DFT results

| formula | symmetry | system | measured | method | remark | result |
|---|---|---|---|---|---|---|
| NiFe | Pm3̄m, no. 221 | - | NiFe (P4/mmm): volume 11.49 Å³/atom (diffraction) | EAM (force field) | - | volume 10.8 Å³/atom |
| NiAs-type chromium monotelluride | - | - | saturation moment per atom 1.2 μB (hexagonal pyrrhotite structure, 0 K) | WC | not the ground state | net magnetic moment 0.00 μB/atom |
| Cu₂InAlSe₄ | I4̄, no. 82 | ε_[100] = -3%, uniaxial | - | PBE | - | calculated smallest direct gap 0.286 eV |
| GeBi₂Te₄ | - | atomically thin sheet | - | r2SCAN | doubtful | electron affinity 4.20 eV |
| Pd2Ni2GeSi3 | Pm | +1.5% biaxial strain in the (010) plane | - | PBEsol | - | volume 13.6 Å³/atom |
| ZnTe | P6222 | - | ZnTe (zincblende, F-43m): bulk modulus 51 GPa | PBE | - | bulk modulus 48 GPa |
| η2-AlCu | - | (100)-plane biaxial strain: -2.4% | - | PET-MAD-S 1.6 (machine-learned potential) | - | energy relative to the unstrained cell 11.74 meV/atom; mean in-plane stress, positive in tension -5.674 GPa |
| MoSSe | P3m1, no. 156 | - | - | rev-vdW-DF2 | - | elastic constant C44 14.66 GPa |
| Ir₂TlGe₂ | P3̄m1, no. 164 | - | - | PET-OMat-S (machine-learned potential) | - | shear modulus (Hill average) 20.24 GPa; Young's modulus (Hill average) 57.78 GPa; elastic constant C11 138.2 GPa; elastic constant C12 116.9 GPa; elastic constant C13 104.0 GPa; elastic constant C33 336.0 GPa |
| cristobalite-like boron phosphate | - | (001)-plane biaxial strain: -1.6% | - | PBEsol | - | energy relative to the unstrained cell 1.933 meV/atom; mean in-plane stress, positive in tension -1.336 GPa |
| ZrSi₂GeO₈ | P1̄, no. 2 | - | - | MACE-MPA-0 (machine-learned potential) | - | shear modulus (Hill average) 134.3 GPa; Young's modulus (Hill average) 336.4 GPa; Poisson's ratio (Hill average) 0.252; longitudinal speed of sound in a polycrystal 8.978 km/s; transverse speed of sound in a polycrystal 5.169 km/s; elastic Debye temperature 804.7 K |
| Sc₂AlGa₃N₆ | Cm, no. 8 | under 6 GPa | - | PBE | - | volume 9.9 Å³/atom |
| HfZrCN | R3m | -2.4% biaxial strain in the (10-10) plane | - | PBEsol | - | calculated band gap 0.00 eV |
| AlInGa4As6 | Cm | - | - | PBEsol | - | hole mass (harmonic mean over directions) 0.079 m_e |
| yttrium orthoaluminate | R32, no. 155 | under 4 GPa | - | PBEsol | - | calculated smallest direct gap 4.294 eV |
| SiP2O7 | P63/m | +2% biaxial strain in the (0001) plane | - | mBJ | - | calculated smallest direct gap 7.758 eV |
| hafnium germanate | P4̄m2, no. 115 | - | - | MACE-MPA-0 (machine-learned potential) | - | formation energy -2.53 eV/atom |
| copper(I) sulfide | Pn3̄m, no. 224 | - | Cu2S (P21/c): band gap 1.2 eV (p-type) | GW (G₀W₀@PBE) | - | calculated band gap 1.79 eV |
| Mg3Mn4O7 | Immm | -2.4% biaxial strain in the (100) plane | - | PET-OMat-S (machine-learned potential) | - | volume 10.4 Å³/atom |
| hcp nickel | P6₃/mmc, no. 194 | - | Ni (Fm-3m): ordered moment 0.6 μB (for Ni, reduced to saturation at 0 K) | r2SCAN | - | density of states within about 0.2 eV of the Fermi level 1.706 states/eV per atom; spin polarisation near the Fermi level -83.27 %; largest spin moment on one atom 0.773 μB |
| Li₂TaNbO₆ | R3, no. 146 | +2% (0001) biaxial strain, out-of-plane dimension fixed | - | PBE | - | hole mass (harmonic mean over directions) 2.012 m_e; energy relative to the unstrained cell 5.746 meV/atom; mean in-plane stress, positive in tension 4.447 GPa |
| InI | - | sheet | - | PBE | - | hole mass (harmonic mean over directions) 0.246 m_e |
| LaZrNO₂ | Pmma, no. 51 | - | - | MACE-MPA-0+D3(BJ) (machine-learned potential) | - | formation energy -2.79 eV/atom |
| C15 ZrV₂ | Fd3̄m, no. 227 | - | volume 17.09 Å³/atom (diffraction) | r2SCAN | - | volume 16.4 Å³/atom |
| VMoO5 | P4/n | -2.4% biaxial strain in the (001) plane | unstrained VMoO5 (P4/n): ordered moment 0.41 μB (for V, 2 K, neutron powder diffraction) | rev-vdW-DF2 | - | density of states within about 0.4 eV of the Fermi level 0.169 states/eV per atom; spin polarisation near the Fermi level 33.01 %; largest spin moment on one atom 0.758 μB; energy relative to the unstrained cell 4.442 meV/atom; mean in-plane stress, positive in tension -1.966 GPa |
| Ti4CoNiCu2 | P4mm | - | - | PBEsol | - | net magnetic moment 0.13 μB/atom |
| BaAl₂HfO₆ | P4/mmm, no. 123 | under 6 GPa | - | PET-OMAD-S (machine-learned potential) | - | lowest optical phonon at the zone centre (negative if imaginary) -224.1 cm⁻¹ |
| B₃NP₂ | P3m1, no. 156 | - | - | PBE | - | elastic constant C13 43.70 GPa; elastic constant C33 562.2 GPa; elastic constant C44 140.5 GPa; Poisson's ratio (Hill average) 0.196; Vickers hardness (empirical estimate) 21.84 GPa; longitudinal speed of sound in a polycrystal 11.22 km/s |
| Tl₃SbCl₆ | Fm3̄m, no. 225 | - | - | PBE | - | lattice constant a 11.32 Å; density 4.342 g/cm³; mean distance to the nearest neighbour 2.960 Å; shortest distance from Tl to its first shell of neighbours 3.003 Å; longest distance from Tl to its first shell of neighbours 4.005 Å |
| Co₂AlPb₂ | P3̄m1, no. 164 | (0001)-plane biaxial strain: +2% | - | r2SCAN | - | density of states within about 0.2 eV of the Fermi level 0.773 states/eV per atom |
| rock-salt lead selenide | Fm3̄m, no. 225 | ε_[110] = +1%, uniaxial | unstrained PbSe (Fm-3m): volume 28.45 Å³/atom (120 K, diffraction) | rev-vdW-DF2 | - | volume 29.5 Å³/atom |
| TaWSe₄ | - | atomically thin sheet | - | rSCAN | - | work function 5.50 eV |